First-principles data

pyrochlore Mn2Sb2O7
functional: r2SCAN+U
volume: 11.9 Å³/atom
expt.: Mn2Sb2O7 (P3121): volume = 11.81 Å³/atom (diffraction)